Simulation summary

OFR2 gives Hf substituting for Ni in LaNiO3 [R-3c] (12.5% Hf) a density of states within about 0.4 eV of the Fermi level of 0.264 states/eV per atom. PBEsol predicts that Sc4Ni6SnGe3 [Pm] has a formation energy of -0.67 eV per atom. HSE06 predicts that a (10-11) slab of magnesium metagermanate ilmenite (4.1 Å thick film) has a theoretical band gap of 4.45 eV. Experiment gives bulk MgGeO3 (Pbca) an optical gap of 5.68 eV (polycrystal, 295 K, diffuse reflectance). PBEsol gives the (010) surface of Sr2Sc2O5 [C2/m] (4.1 Å film) an electron affinity of 1.46 eV. TM gives a sheet of CoI3 [R-3] (3 layers) a hole mass (harmonic mean over directions) of 0.754 m_e. r2SCAN gives a (110) slab of tetragonal AlWTi2 [P4/mmm] (4.6 Å thick film) a mean distance to the nearest neighbour of 2.637 Å, a distance between the film's outermost nuclei of 2.269 Å and a shortest distance between two atoms of 2.585 Å. r2SCAN+SOC gives a neutral Sc vacancy (12-fold site) in Sc5InAl2 [I4/mcm] (32-atom cell) a density of states within about 0.4 eV of the Fermi level of 0.970 states/eV per atom. PET-MAD-S 1.6 (machine-learned potential) gives hexagonal Cd2La2AgKF12 [P-6] an elastic constant C44 of 24.54 GPa, a highest zone-centre vibration of the computed cell of 422.0 cm⁻¹, an energy of mixing from KLaCdF6 and AgLaCdF6 in the P-6 structure of 1.145 meV/atom, a Poisson's ratio (Hill average) of 0.369, a longitudinal speed of sound in a polycrystal of 4.507 km/s and a transverse speed of sound in a polycrystal of 2.055 km/s. PBEsol predicts that a (110) slab of orthorhombic In2Ag3Au8 [Cmmm] (7.0 Å thick film) has a surface energy of 0.90 J/m². PBEsol predicts that the P_{Se} defect in monoclinic SnPbSSe [P21/m] (1/8 substitution) (remark: doubtful) has a substitution energy of 1.19 eV. HSE06 gives S substituting for O in BaAuO2 [P63/mmc] (1 in 16) (remark: doubtful: the cells may be in different spin or electronic states, so their differences needn't come from the stated change) a density of states within about 0.4 eV of the Fermi level of 0.786 states/eV per atom. PBEsol+DMFT predicts that a thin film exposing the (100) face of gadolinium orthovanadate (GdVO4) (≈7 Å thick, O → Se substitution at the outermost O sites) has a largest lasting moment of a d shell in the paramagnet of 0.000 μB and a largest instantaneous moment of a d shell of 1.552 μB. r2SCAN+D3(BJ) gives the (100) surface of Zn3SSeTe [Imm2] (10.1 Å film) an ionization energy of 5.49 eV. HSE06 predicts that the (110) surface of V3Ru [Fm-3m] (4.2 Å film) has a work function of 4.54 eV. HSE06 gives PtAgCu2 [P4/mmm] (remark: doubtful: it includes the strain energy of another functional's geometry) a formation energy of -0.09 eV per atom. r2SCAN gives tetragonal Al4ZnFe3 [P4/mmm] a lattice constant a of 4.042 Å and a lattice constant c of 6.274 Å. HISS predicts that a (001) slab of tetragonal YCa4Se5 [I4/mmm] (14.6 Å thick film) has a theoretical band gap of 0.00 eV. PBEsol predicts that the neutral V_{Nb} defect in tetragonal Cr2WNb [P4/mmm] (32-site supercell, all Δμ = 0 relative to the elemental phases) has a formation energy of 4.64 eV. r2SCAN gives the neutral V_{As} defect in monoclinic Ga2PAs [P21/m] (32-site supercell, all Δμ = 0 relative to the elemental phases) a formation energy of 2.74 eV. HSE06 predicts that Bi substituting for In in Ni3In [Pm-3m] (1 in 8) has a density of states within about 0.4 eV of the Fermi level of 0.263 states/eV per atom, a spin polarisation near the Fermi level of -6.46 %, a net spin moment of the cell of 11.39 μB and a largest spin moment on one atom of 0.605 μB. LDA predicts that the Br_{O} defect in B1 calcia (1/16 substitution) (remark: doubtful: it includes the strain energy of another functional's geometry) has a substitution energy of 5.93 eV. PBEsol gives the Ir_{Al} defect in chalcopyrite silver aluminum disulfide (1/8 substitution) a net spin moment of the cell of 2 μB and a largest spin moment on one atom of 0.788 μB. rev-vdW-DF2 predicts that the neutral V_{La} defect in tetragonal SnLaSe [P4/nmm] (cell size N_atoms = 24) has a density of states within about 0.4 eV of the Fermi level of 0.549 states/eV per atom. HSE12s predicts that Zr5P2Se4 [C2/m] has a density of states within about 0.4 eV of the Fermi level of 0.288 states/eV per atom.